{"formula": "Ni6Cu2Zn", "sg": "Fmmm, No. 69", "xc": "DFT (PBEsol)", "calculated band-gap energy [eV]": 0.00}
{"formula": "PdAgZnCd", "sg": "F-43m, No. 216", "xc": "r²SCAN+SOC", "calculated band-gap energy [eV]": 0.00}
{"formula": "Hg2Cd2S3Se", "sg": "Pmm2, No. 25", "xc": "WC", "calculated band-gap energy [eV]": 0.00}
{"formula": "Au2CuGe4", "sg": "R-3m, No. 166", "xc": "HSE06 hybrid DFT", "calculated band-gap energy [eV]": 0.00}
{"formula": "Ta2Hf3CrN6", "sg": "C2/m, No. 12", "xc": "DFT-LDA", "calculated band-gap energy [eV]": 0.00}
{"formula": "Hg4ZnSe4Te", "sg": "Imm2, No. 44", "case": "ε_biax = +2% in the (001) plane, all other strains zero", "xc": "DFT (PBEsol)", "calculated band-gap energy [eV]": 0.00}
{"formula": "ScB6As7", "sg": "R3", "xc": "GW (G0W0@HSE06)", "calculated band-gap energy [eV]": 1.89}
{"formula": "Sr2Ca2As2Se", "sg": "I4/mmm, No. 139", "case": "at 1 gigapascals", "xc": "HSE06 hybrid DFT", "calculated band-gap energy [eV]": 1.13}
{"formula": "AgTlS2", "sg": "Amm2, No. 38", "experiment": "AgTlS2 (phase not stated): band gap = 1.1 eV", "xc": "HSE06 hybrid DFT", "calculated band-gap energy [eV]": 0.00}
{"formula": "Zr2TiMoN4", "sg": "P2/m", "case": "-1.5% biaxial strain in the (100) plane", "xc": "r2SCAN meta-GGA", "calculated band-gap energy [eV]": 0.00}
{"formula": "RuFeCoGa", "sg": "P-42m, No. 111", "xc": "PBEsol+DMFT", "calculated band-gap energy [eV]": 0.00}
{"formula": "Cd4OTe3", "sg": "P3m1", "xc": "PBEsol+D3(BJ)", "calculated band-gap energy [eV]": 0.00}
{"formula": "Zr3FeSe6", "sg": "R-3, No. 148", "xc": "PBEsol+SOC", "calculated band-gap energy [eV]": 0.00}
{"formula": "Pt7Cu", "sg": "Fm-3m, No. 225", "case": "ε_[111] = -1%, uniaxial", "xc": "r2SCAN meta-GGA", "calculated band-gap energy [eV]": 0.00}
{"formula": "Zn2GaAl", "sg": "C2/m, No. 12", "case": "+1.2% (001) biaxial strain", "xc": "HSE06 hybrid DFT", "calculated band-gap energy [eV]": 0.00}
{"formula": "Ti2RhCu3Al2", "sg": "P3m1", "xc": "optPBE-vdW", "calculated band-gap energy [eV]": 0.00}
{"formula": "LaNiO3", "sg": "R-3c, No. 167", "case": "ε_[1-100] = -1.2%, uniaxial", "experiment": "unstrained LaNiO3 (R-3c): band gap = 0 eV (a metal, no gap)", "xc": "HSE06 hybrid DFT", "calculated band-gap energy [eV]": 0.00}
{"formula": "HfTi7N8O4", "sg": "Imm2, No. 44", "xc": "r2SCAN meta-GGA", "calculated band-gap energy [eV]": 1.04}
{"formula": "SnS2O8", "sg": "C2/m", "xc": "HSE06 hybrid DFT", "calculated band-gap energy [eV]": 4.88}
{"formula": "LiIn5S4Se4", "sg": "P-42m, No. 111", "case": "ε_[110] = +2%, uniaxial", "xc": "evGW0@r²SCAN", "calculated band-gap energy [eV]": 2.31}
{"formula": "PdCd", "sg": "Pm-3m, No. 221", "xc": "GW (G0W0@PBEsol)", "calculated band-gap energy [eV]": 0.00}
{"formula": "Cs2PtIClBr2", "sg": "Pm", "xc": "RS-DDH", "calculated band-gap energy [eV]": 4.41}
{"formula": "zircon-type scandium orthovanadate", "sg": "I4_1/amd, No. 141", "experiment": "optical gap = 3.49 eV (77 K, lowest band of the luminescence excitation spectrum)", "xc": "HSE06 hybrid DFT", "calculated band-gap energy [eV]": 4.23}
{"formula": "Mn2V3GaS8", "sg": "R-3m, No. 166", "xc": "HSE06 hybrid DFT", "remark": "not the ground state; doubtful", "calculated band-gap energy [eV]": 1.23}
{"formula": "CoI2", "case": "sheet, on the lattice of CdI2", "xc": "DFT (PBEsol)", "calculated band-gap energy [eV]": 0.00}
{"formula": "CsGaCdCl6", "sg": "P312, No. 149", "xc": "HSE06 hybrid DFT", "calculated band-gap energy [eV]": 5.03}
{"formula": "Co2Pd3Ni3", "sg": "Pm, No. 6", "xc": "HSE06 hybrid DFT", "calculated band-gap energy [eV]": 0.00}
{"formula": "Li2O", "sg": "Pnma", "case": "-3% biaxial strain in the (100) plane", "experiment": "unstrained Li2O (Fm-3m): band gap = 8.0 eV", "xc": "MN15", "calculated band-gap energy [eV]": 9.97}
{"formula": "Ga4AlP3As2", "sg": "Imm2, No. 44", "xc": "PBE0", "calculated band-gap energy [eV]": 2.66}
{"formula": "MgSn4S2Te3", "sg": "I4/mmm, No. 139", "xc": "HSE06 hybrid DFT", "calculated band-gap energy [eV]": 0.27}
{"formula": "Nb2Co3Zn2", "sg": "R-3m, No. 166", "case": "spins antiparallel between neighbouring (10-10) planes", "xc": "HISS", "calculated band-gap energy [eV]": 0.00}
{"formula": "CsKS", "sg": "Pnma", "case": "on the lattice of RbKS", "xc": "HSE06 hybrid DFT", "calculated band-gap energy [eV]": 3.73}